{"compound": "BeCrF4", "space_group": "C2/c", "method": "r²SCANh", "net magnetization [μ_B/atom]": 0.67}
{"compound": "ScWIr2B2", "space_group": "P-62m", "method": "r2SCAN", "volume per atom [Å3/atom]": 12.3}
{"compound": "BaNiC2", "space_group": "Amm2", "method": "r²SCAN+rVV10", "crystallographic density D_x [g/cm^3]": 5.88, "energy relative to competing phases [meV/atom]": 12, "cohesive energy E_c [eV/atom]": 5.76}
{"compound": "NiBe2Al", "space_group": "Fm-3m", "method": "PBE", "crystallographic density D_x [g/cm^3]": 4.28, "energy relative to competing phases [meV/atom]": 164, "cohesive energy E_c [eV/atom]": 4.13, "D(E_F) [per eV per atom]": 0.24}
{"compound": "SnSb2Te4", "space_group": "R-3m", "method": "r²SCAN+rVV10", "volume per atom [Å3/atom]": 32.5, "lab value": "volume 31.94 Å³/atom (diffraction)"}
{"compound": "TlCrTe2", "space_group": "P-3m1", "method": "r²SCAN+rVV10", "formation energy from the elements [eV/atom]": -0.43}
{"compound": "CsCdI3", "space_group": "F222", "method": "HSE06", "volume per atom [Å3/atom]": 52.8}
{"compound": "Ag3CuF6", "space_group": "R-3", "method": "r²SCAN+rVV10", "energy relative to competing phases [meV/atom]": -12}
{"compound": "CsFe(CO3)2", "space_group": "R-3", "method": "HSE06", "calculated smallest direct band-gap energy E_g,dir [eV]": 3.59, "crystallographic density D_x [g/cm^3]": 3.62}
{"compound": "LiCu3ZrS4", "space_group": "P-43m", "method": "PBE", "formation energy from the elements [eV/atom]": -0.83}
{"compound": "Li2CoF5", "space_group": "C2/c", "method": "r²SCAN+U", "site magnetic moment (max.) [μ_B]": 3.11, "μ_0M_s [T]": 0.00, "energy change from FM to the most stable non-FM ordering [meV per magnetic atom]": -8}
{"compound": "Ca3Rh4CdIn2", "space_group": "P-1", "system": "spin-restricted", "method": "r2SCAN", "crystallographic density D_x [g/cm^3]": 6.77, "cohesive energy E_c [eV/atom]": 3.84, "D(E_F) [per eV per atom]": 0.42}
{"compound": "RbFeSBr2", "space_group": "Pbcm", "method": "r²SCAN+rVV10", "crystallographic density D_x [g/cm^3]": 3.66, "energy relative to competing phases [meV/atom]": 44, "cohesive energy E_c [eV/atom]": 3.51}
{"compound": "Fe3Cr7O16", "space_group": "P1", "method": "HSE06", "net magnetization [μ_B/atom]": 0.54}
{"compound": "RbBC4N4", "space_group": "I41/a", "method": "r2SCAN", "formation energy from the elements [eV/atom]": -0.03}
{"compound": "LuYO2Cl2", "space_group": "Pmmn", "method": "r2SCAN", "volume per atom [Å3/atom]": 19.3}